DFT results

Measurements on BaNiO3 (P63/mmc) find a volume of 13.20 Å³/atom (diffraction). r2SCAN predicts that 2H-BaNiO3 (P63/mmc) has an atomic volume of 13 Å3/atom. PBEsol gives In7GaAs6Sb2 (#6) a bulk modulus K of 53 GPa. LDA gives the silver tin antimonide Ag6SnSb (#187) (remark: doubtful: it includes the strain energy of another functional's geometry) an energy of mixing ΔE_mix (reference states: Ag3Sn and Ag3Sb, both in space group P63/mmc) of 0.950 meV/atom. WC predicts that the (10-10) surface plane of Ca-Mg-Al compound CaMgAl (#189) (20.3 Å film) (remark: doubtful) has a DOS within ~0.2 eV of EF of 0.620 states/eV per atom. HISS gives the (100) surface plane of strontium silver telluride SrAg2Te2 (#139) (4.2 Å film) a calculated Eg^dir of 1.259 eV. PBEsol gives the lead cadmium tin telluride PbCdSn2Te4 (#47) a bulk modulus K of 48 GPa. r2SCAN+SOC predicts that In substituting for Sn (site 2 of 3) in La2Pd3TiSn4 (C222) (1 in 12) has a DOS within ~0.4 eV of EF of 0.517 states/eV per atom. r2SCAN predicts that a neutral Sb-on-Cu antisite defect (SbCu) in nickel copper tin antimonide Ni8CuSn2Sb (#8) (48-atom cell) has a mean radial displacement of the defect's first coordination shell (positive outward) of 0.070 Å and a max. displacement of host atoms of 0.271 Å.